Calculated properties

LiAg2Zn (Fm-3m)
functional: r²SCAN
formation energy: -0.16 eV/atom

FeRh15O24 (P1)
functional: r2SCAN+U
formation energy: -1.02 eV/atom

Pb2TiO4 (P42/mbc)
functional: r2SCANh
formation energy: -2.16 eV/atom

α-LiAlO2 (R-3m)
functional: r²SCAN
formation energy: -2.98 eV/atom
measured: LiAlO2 (P41212): formation enthalpy -1190 kJ/mol (298 K, Kubaschewski's thermochemical tables)